Simulation summary

r²SCAN run on hexagonal HfNbMn3Zn (P63mc) finished: bulk modulus K = 108 GPa
r²SCAN+rVV10 run on alpha-Bi finished: bulk modulus K = 35 GPa; vs experiment: bulk modulus = 33 GPa (298 K)
r²SCAN run on tetragonal Ba3Bi2O7 (I4/mmm) finished: bulk modulus K = 104 GPa
r²SCAN run on rhombohedral GdIBr (R3m) finished: bulk modulus K = 15 GPa
r²SCAN run on tetragonal ZrNbMoN2 (P4/nmm) finished: bulk modulus K = 279 GPa
r²SCAN run on orthorhombic Mn22GaB6 (Imm2) finished: bulk modulus K = 105 GPa
r²SCAN run on triclinic Be4AlO4N (P1) finished: bulk modulus K = 206 GPa
r²SCAN run on orthorhombic Al2SiO5 (Pbam) finished: bulk modulus K = 207 GPa; vs experiment: Al2SiO5 (Pnma): bulk modulus = 164 GPa (single crystal, single-crystal X-ray diffraction to 8.5 GPa)
r²SCAN run on LiMg2CoFeS5 (P3m1) finished: bulk modulus K = 54 GPa
r²SCAN+U run on monoclinic BaFe4O7 (C2/c) finished: bulk modulus K = 83 GPa
r²SCAN run on orthorhombic Ag2MgGeS4 (Pmn21) finished: bulk modulus K = 58 GPa
r²SCAN run on orthorhombic YFe2Co2Cu (Amm2) finished: bulk modulus K = 129 GPa
r²SCAN run on antifluorite Rb2O finished: bulk modulus K = 28 GPa
r²SCAN run on TiNiSi (P-62m) finished: bulk modulus K = 186 GPa
r²SCAN run on rhombohedral TiCr3B8 (R3m) finished: bulk modulus K = 248 GPa
r²SCAN run on tetragonal Rb2KZrTeBrF4 (I4mm) finished: bulk modulus K = 19 GPa
r²SCAN run on Cd3Cr9TeS15 (Pm) finished: bulk modulus K = 85 GPa
r²SCAN run on Cs3AgO (Pm-3m) finished: bulk modulus K = 14 GPa
r²SCAN run on rhombohedral Hf3NbC4 (R-3m) finished: bulk modulus K = 262 GPa
r²SCAN run on orthorhombic MgAuAs (Pnma) finished: bulk modulus K = 84 GPa
r²SCAN run on monoclinic MgAl2ZrN4 (Pc) finished: bulk modulus K = 167 GPa
r²SCAN run on Ti8Co2CuC8 (I4/mmm) finished: bulk modulus K = 232 GPa
r²SCAN run on Mn4Rh3Pt (P4/mmm) finished: bulk modulus K = 166 GPa
r²SCAN+rVV10 run on ZnInSbPo (R3m) finished: bulk modulus K = 40 GPa